LiHg2AlSe4 [I-4] / PET-MAD-S 1.6+D3(BJ) (machine-learned potential) / K_0 44 GPa
La4CuIn3 [Pmm2], +1% uniaxial strain along [010] / r2SCAN+D3(BJ) / computed E_g 0.00 eV
Sr2SiGeO6 [P21] / evGW@r2SCAN / computed min. direct gap 7.595 eV
Cs6Au2IBr3 [C2] / WC (remark: doubtful: it includes the strain energy of another functional's geometry) / alloy formation enthalpy from the Immm parent compounds Cs3AuI2 and Cs3AuBr2 2.190 meV per atom
ZrAuGe2 [P4/mmm] / r2SCAN / V/N 17.9 A^3/atom
cubic sodium thioantimonate / HSE06 / enthalpy of formation -0.84 eV/atom
Zr3Hf2AlC2 [P3m1] / SCAN / enthalpy of formation -0.67 eV/atom
NbMnGa [I4mm] / r2SCAN (remark: doubtful: it relaxed to a cell whose proportions differ from the given one's by over 8%) / frequency of the lowest Γ-point optical mode (negative values denote imaginary frequencies) 182.8 cm-1
Ag2HfZn3 [P4/mmm] / optB86b-vdW / electronic DOS in a window of about ±0.2 eV centered on the Fermi energy 0.407 states/eV per atom
SnSi5 [P2/m], on the lattice of GeSi5 / HSE06 / computed E_g 0.23 eV
ZrSe5 [Cmcm], -2.4% uniaxial strain along [001], other dimensions held / rVV10 (remark: doubtful) / frequency of the lowest Γ-point optical mode (negative values denote imaginary frequencies) -45.44 cm-1
Ga3AlN3Sb [Cm], +2.4% biaxial strain in the (001) plane, other dimensions held / PET-OMat-S (machine-learned potential) / elastic strain energy 13.60 meV per atom / average of the two in-plane principal stresses (tension taken as positive) 5.721 GPa
lead sesquioxide [P2_1/c], at 12 GPa / r2SCAN / frequency of the lowest Γ-point optical mode (negative values denote imaginary frequencies) 47.84 cm-1 / mean high-frequency relative permittivity 6.814 / mean long-wavelength refractive index 2.610
α-tellurium dioxide [P4_12_12] / r2SCAN (remark: without LO-TO splitting) / top zone-centre optical mode 780 cm-1; vs experiment: highest zone-centre phonon 786 cm⁻¹ (at 85 K, by Raman scattering, on a single crystal)
Rb6ICl5 [P-62m] / HSE06 / V/N 39.3 A^3/atom
Hf2SSe2Te [P3m1], +0.75% uniaxial strain along [11-20] / BEEF-vdW / V/N 28.1 A^3/atom